First-principles data

CuAu-ordered AlGaN2; HSE06; theoretical band gap 4.18 eV
Zr5SiN8 (space group R-3m); PBE0; theoretical band gap 2.48 eV
SnSSe (space group P21/m); r²SCAN; theoretical band gap 1.07 eV; vs experimental value: SnSSe (alloy, P-3m1): band gap 1.59 eV (nanostructure, diffuse reflectance)
Cd3Mg2SSe4 (space group R3m); PBEsol; theoretical band gap 0.97 eV
CsPbI3 (space group R-3c); DD-RSH-CAM; theoretical band gap 2.60 eV
K2AuAs (space group Cmcm); r²SCAN; theoretical band gap 1.23 eV
wolframite-type NiMoO4 (space group P2/c); M05 (remark: not the ground state); theoretical band gap 3.83 eV; vs experimental value: band gap 1.7 eV (polycrystal, 295 K, optical reflectance edge)
Be2Hg2Se3Te (space group R3m); HSE06; theoretical band gap 0.20 eV
Hg2SnSiBi4 (space group I-4); rSCAN; theoretical band gap 0.00 eV
CsCu (space group Pm-3m); HSE06; theoretical band gap 0.00 eV
CaGeSe2 (space group Pm); evGW0@PBEsol; theoretical band gap 1.04 eV
Cd3HgSeTe3 (space group Amm2); r²SCAN; theoretical band gap 0.00 eV
Rb2LiAlF6 (space group Fm-3m); TASK; theoretical band gap 11.34 eV
In2GaAlP4 (space group R3m), on the lattice of In2GaAlAs4; PBE0+SOC; theoretical band gap 1.81 eV; vs experimental value: unstrained Al0.25Ga0.25In0.5P (alloy, F-43m): band gap 2.25 eV (disordered alloy, at direct-indirect crossover composition)
TiPtHg (space group P4/nmm), with the lattice vectors of TiPtAu; HSE12s; theoretical band gap 0.00 eV
ZrGeO4 (space group I41/a), ε_biax = +1.6% in the (100) plane, all other strains zero; LAK; theoretical band gap 4.65 eV
In3GaTeS3 (space group Pm), +1.5% biaxial strain parallel to (001); LDA; theoretical band gap 0.74 eV
KRbLaYS4 (space group P2/m); HISS; theoretical band gap 3.77 eV
HgMg3Se4 (space group P-43m); DD-r2SCANH+SOC; theoretical band gap 2.73 eV
CoCuNi2 (space group P2/m); HSE06 (remark: doubtful: the cell isn't fully relaxed); theoretical band gap 0.00 eV
CuHg2InTe4 (space group I-42m); PBEsol; theoretical band gap 0.00 eV
YBiOS2 (space group Ima2); DSH; theoretical band gap 2.25 eV
PbSnS2 (space group R-3m), +0.5% biaxial strain parallel to (0001); MS1 (remark: doubtful: the gap is so narrow that the bands may be crossed or inverted); theoretical band gap 0.04 eV; vs experimental value: unstrained PbSnS2 (Pnma): optical gap 1.05 eV
In3Ga2As4P (space group Cm); optB86b-vdW; theoretical band gap 0.00 eV